Computed values

When a 2D sheet of Ac$_2$SiBr$_2$ in P$\bar{3}$m1, #164 (2 layers) is calculated with HISS, the theoretical lowest direct band-gap energy E$_{dir}$ is 1.035 eV.
We ran r2SCAN meta-GGA on the (100) surface plane of GaBa$_2$AsP in Pmmn, #59 (8.6 Å film) and found that its theoretical lowest direct band-gap energy E$_{dir}$ is 1.230 eV.
When the (010) surface plane of HgTl$_2$Se$_2$ in Pbam, #55 (22.8 Å film) is calculated with rev-vdW-DF2, the theoretical lowest direct band-gap energy E$_{dir}$ is 0.950 eV.
When the (100) surface plane of Sr$_2$TeH$_2$ in I4/mmm, #139 (12.3 Å film) is calculated with PBEsol+D3, the theoretical lowest direct band-gap energy E$_{dir}$ is 0.431 eV.
We ran r2SCAN meta-GGA on the (100) surface of Cd2Hg2ZnS5 in I-4m2 (4.0 Å film) and found that its theoretical lowest direct band-gap energy E$_{dir}$ is 1.970 eV.
When TiInF$_5$ in Imm2, #44 is calculated with HSE12, the theoretical lowest direct band-gap energy E$_{dir}$ is 3.319 eV and the directionally averaged hole effective mass (harmonic mean) is 0.911 m₀.
When the (110) surface plane of SrKBr$_3$ in Cmcm, #63 (12.6 Å film) is calculated with WC, the theoretical lowest direct band-gap energy E$_{dir}$ is 3.918 eV.
We ran HSE06 hybrid DFT on the (11$\bar{2}$0) surface plane of ordered Cd$_{0.2}$Hg$_{0.6}$Zn$_{0.2}$Te in R3m, #160 (6.8 Å film) and found that its theoretical lowest direct band-gap energy E$_{dir}$ is 1.710 eV.
When the (0001) surface plane of hexagonal BiK$_3$ in P6$_3$/mmc, #194 (5.4 Å film) is calculated with r2SCAN+SOC, the theoretical lowest direct band-gap energy E$_{dir}$ is 0.267 eV.
We ran HISS+SOC on the (110) surface plane of CoRb$_3$H$_6$ in Fm$\bar{3}$m, #225 (8.9 Å film) and found that its theoretical lowest direct band-gap energy E$_{dir}$ is 3.507 eV.
When GaLaSe$_2$ in Pmc2$_1$, #26 is calculated with r2SCAN meta-GGA, the theoretical lowest direct band-gap energy E$_{dir}$ is 1.414 eV.
We ran GGA-PBEsol on the (010) surface plane of AgAuK$_2$O$_4$ in Amm2, #38 (10.7 Å film) and found that its theoretical lowest direct band-gap energy E$_{dir}$ is 0.617 eV.
We ran r2SCAN+D3(BJ) on a 2D sheet of AlB$_3$N$_2$P$_2$ in Cm, #8 (1 layer) and found that its theoretical lowest direct band-gap energy E$_{dir}$ is 2.653 eV.
When the (11-20) surface of Li2BaSrSb2 in P-3m1 (12.1 Å film) is calculated with HISS, the theoretical lowest direct band-gap energy E$_{dir}$ is 1.720 eV.
We ran HSE06 hybrid DFT on the (100) surface plane of ZnHgMgS$_3$ in Imm2, #44 (7.9 Å film) and found that its theoretical lowest direct band-gap energy E$_{dir}$ is 2.522 eV.
When In$_2$AgSbTe$_2$ in Cmc2$_1$, #36 is calculated with HSE06 hybrid DFT, the theoretical lowest direct band-gap energy E$_{dir}$ is 0.525 eV.
When AgLaBaS$_3$ in P2$_1$/m, #11 is calculated with HSE06 hybrid DFT, the theoretical lowest direct band-gap energy E$_{dir}$ is 2.370 eV.
When a 2D sheet of ThNI in P4/nmm, #129 (3 layers) is calculated with HSE06+D3(BJ), the theoretical lowest direct band-gap energy E$_{dir}$ is 3.781 eV.
We ran r2SCAN meta-GGA on the (101) surface of scheelite SrWO4 in I41/a (9.8 Å film) and found that its theoretical lowest direct band-gap energy E$_{dir}$ is 5.140 eV.
We ran r2SCAN meta-GGA on the (010) surface plane of Cd$_3$PbS$_4$ in Cm, #8 (10.5 Å film) and found that its theoretical lowest direct band-gap energy E$_{dir}$ is 1.939 eV.
We ran HISS on the (001) surface of scheelite-type ScVO4 in I41/a (10.6 Å film) and found that its theoretical lowest direct band-gap energy E$_{dir}$ is 4.873 eV. In experiments on bulk ScVO4 (I41/amd), the optical gap is 3.49 eV (77 K, lowest band of the luminescence excitation spectrum).
We ran r2SCAN meta-GGA on the (101) surface plane of Hg$_2$SiS$_4$ in I$\bar{4}$2m, #121 (10.1 Å film) and found that its theoretical lowest direct band-gap energy E$_{dir}$ is 2.411 eV.
We ran HISS on the (110) surface plane of Cu$_2$Tl$_2$GeTe$_4$ in Fmm2, #42 (4.1 Å film) and found that its theoretical lowest direct band-gap energy E$_{dir}$ is 1.395 eV.
When the (110) surface plane of SnRhTe in P2$_1$/c, #14 (8.8 Å film) is calculated with r2SCAN+rVV10 (remark: doubtful: the gap is so narrow that the bands may be crossed or inverted), the theoretical lowest direct band-gap energy E$_{dir}$ is 0.201 eV.
When LuCsTe$_2$ in P6$_3$/mmc, #194 is calculated with optB88-vdW, the theoretical lowest direct band-gap energy E$_{dir}$ is 1.960 eV.
We ran r2SCAN+D3(BJ) on a 2D sheet of SnTiZrS$_6$ in R3, #146 (2 layers) (remark: doubtful: the cells may differ in a second way, such as a distortion that only some of them made, so their differences needn't come from the stated change) and found that its theoretical lowest direct band-gap energy E$_{dir}$ is 1.276 eV.
When the (11$\bar{2}$0) surface plane of PbMgSSe in P$\bar{6}$m2, #187 (7.9 Å film) is calculated with HSE06@PBE, the theoretical lowest direct band-gap energy E$_{dir}$ is 2.290 eV.
We ran GGA-PBEsol on a (0 1 0)-oriented Ga2SSeTe surface in Cc, No. 9 (d_slab = 13.7 Å) and found that its theoretical lowest direct band-gap energy E$_{dir}$ is 0.889 eV.
We ran BEEF-vdW on the (10-10) surface of 2H-CuAlO2 in P63/mmc (4.9 Å film) and found that its theoretical lowest direct band-gap energy E$_{dir}$ is 2.318 eV.
We ran HSE03 on ThCs$_2$I$_6$ in Fm$\bar{3}$m, #225 and found that its theoretical lowest direct band-gap energy E$_{dir}$ is 3.804 eV.
We ran GGA-PBEsol on a (11$\bar{2}$0) slab of ScRbS$_2$ (about 10 Å thick, with Cs for the outermost Rb) and found that its theoretical lowest direct band-gap energy E$_{dir}$ is 1.604 eV.
When the (100) surface plane of GaMgNO in Pca2$_1$, #29 (5.6 Å film) is calculated with HSE06 hybrid DFT, the theoretical lowest direct band-gap energy E$_{dir}$ is 3.019 eV.